cubic AlF₃ (aluminum fluoride) (#221), Ge_{Al} defect, 1-in-16 replacement / r²SCAN / theoretical widest gap near the Fermi level: 4.752 eV / theoretical gap between filled and empty levels: 1.048 eV; vs experiment: undoped AlF3 (R-3c): band gap 11.0 eV (approximate value)
γ-InSe (R3m), Pt substituting for In (site 2 of 2), 1 in 14 / GAM / theoretical widest gap near the Fermi level: 0.240 eV / theoretical gap between filled and empty levels: 0.000 eV; vs experiment: undoped InSe (γ, R3m): band gap 1.29 eV
rhombohedral In₃GaAl₂N₆ (indium gallium aluminum nitride) (#146), V_{In}[0] defect, 24 atoms/cell / HISS / theoretical widest gap near the Fermi level: 1.252 eV / theoretical gap between filled and empty levels: 1.252 eV / net spin moment of the cell: 3 μB / largest spin moment on one atom: 0.725 μB
Ga2AlAs2Sb (Pm) / HSE06 / theoretical widest gap near the Fermi level: 1.086 eV / theoretical gap between filled and empty levels: 1.086 eV
trigonal CsFeMo₂O₈ (cesium iron molybdenum oxide) (#147), V_{Mo}[0] defect, 36 atoms/cell / HSE06 (remark: not the ground state) / theoretical widest gap near the Fermi level: 2.871 eV / theoretical gap between filled and empty levels: 2.871 eV / net spin moment of the cell: 15 μB / largest spin moment on one atom: 4.169 μB
davemaoite (CaSiO₃) (#221), Y_{Ca} defect, dopant: Y, 25% / DD-RSH-CAM (remark: doubtful: the cell's symmetry or starting geometry may have kept it from a lower structure) / theoretical widest gap near the Fermi level: 6.363 eV
monoclinic SnGeSi₂O₈ (#3), V_{Si}[0] defect (site 1 of 2), 24 atoms/cell / HSE06 / theoretical widest gap near the Fermi level: 2.437 eV / theoretical gap between filled and empty levels: 1.692 eV / net spin moment of the cell: 4 μB / largest spin moment on one atom: 0.762 μB
orthorhombic ScMnAlS₄ (scandium manganese aluminum sulfide) (#74) / HSEsol / theoretical widest gap near the Fermi level: 1.171 eV / theoretical gap between filled and empty levels: 1.171 eV / largest spin moment on one atom: 4.513 μB
tetragonal Cd₂GeSe₄ (#82), Oᵢ[0] defect, 35 atoms/cell / r²SCAN / theoretical widest gap near the Fermi level: 1.431 eV / theoretical gap between filled and empty levels: 1.431 eV
monoclinic K₂NaInAs₂ (potassium sodium indium arsenide) (#15) / HSE06 / theoretical widest gap near the Fermi level: 1.357 eV / theoretical gap between filled and empty levels: 1.357 eV
rhombohedral Sc₂InAlN₄ (scandium indium aluminum nitride) (#160), P_{N} defect (next to 3 Al and 3 In), 1-in-16 replacement / HSE06 / theoretical widest gap near the Fermi level: 1.653 eV / theoretical gap between filled and empty levels: 1.653 eV
hexagonal LiBaP (lithium barium phosphide) (#187) / r²SCAN / theoretical widest gap near the Fermi level: 1.065 eV / theoretical gap between filled and empty levels: 1.065 eV
monoclinic CaV₂O₆ (calcium vanadium oxide) (#12), Ti_{V} defect, 1-in-6 replacement / DD-PBE0 (remark: doubtful) / theoretical widest gap near the Fermi level: 2.860 eV
chalcopyrite CdGeAs₂, Sr_{Cd} defect, 1-in-8 replacement / PBEsol+D3(BJ) (remark: doubtful: the k-points may have missed a band edge, or a crossing of bands) / theoretical widest gap near the Fermi level: 0.225 eV / theoretical gap between filled and empty levels: 0.225 eV; vs experiment: undoped CdGeAs2 (chalcopyrite, I-42d): band gap 0.54 eV
CuInAl4O8 (F-43m), neutral Cu-on-In antisite, 56-atom cell / PBEsol (remark: doubtful) / theoretical widest gap near the Fermi level: 0.949 eV
monoclinic P₂Se (#11), I_{Se} defect, 1-in-8 replacement / HSE06+D3(BJ) / theoretical widest gap near the Fermi level: 0.228 eV / theoretical gap between filled and empty levels: 0.000 eV
HP-Bi₂O₃ / r2SCAN+D3(BJ) / theoretical widest gap near the Fermi level: 2.083 eV / theoretical gap between filled and empty levels: 2.083 eV; vs experiment: Bi2O3 (phase not stated): band gap 2.8 eV (n-type electrode)
FeVO4 (I-4m2) / HSEsol / theoretical widest gap near the Fermi level: 3.788 eV / theoretical gap between filled and empty levels: 3.788 eV / largest spin moment on one atom: 3.920 μB; vs experiment: FeVO4 (P-1): ordered moment 4.51 μB (for Fe, the largest of three sites, along the ellipse's major axis, at 2 K, by neutron diffraction); FeVO4 (phase I, P-1): band gap 2.1 eV
monoclinic ScInN₂ (scandium indium nitride) (#6) / mBJ / theoretical widest gap near the Fermi level: 2.422 eV / theoretical gap between filled and empty levels: 2.422 eV
6H-Ba₄Ta₂O₉ (#176), In_{Ta} defect, 1-in-4 replacement / HISS / theoretical widest gap near the Fermi level: 2.778 eV / theoretical gap between filled and empty levels: 1.965 eV / net spin moment of the cell: 2 μB / largest spin moment on one atom: 0.657 μB
zinc-blende ZnS (F-43m) / DD-RSH-CAM / theoretical widest gap near the Fermi level: 4.058 eV / theoretical gap between filled and empty levels: 4.058 eV; vs experiment: band gap 3.84 eV (β, zincblende)
trigonal Ga₄Al₂P₃Sb₃ (#156) / HSE06 / theoretical widest gap near the Fermi level: 0.220 eV / theoretical gap between filled and empty levels: 0.220 eV
tetragonal Cd₂Hg₃Zn₃S₈ (cadmium mercury zinc sulfide) (#81), Ga_{Cd} defect (site 1 of 2), 1-in-4 replacement / HSE06 / theoretical widest gap near the Fermi level: 1.595 eV / theoretical gap between filled and empty levels: 0.000 eV
rhombohedral Ba₂RuAlO₆ (barium ruthenium aluminum oxide) (#166), V_{O}[0] defect (site 2 of 2), 40 atoms/cell / HSE12s (remark: not the ground state; doubtful) / theoretical widest gap near the Fermi level: 0.408 eV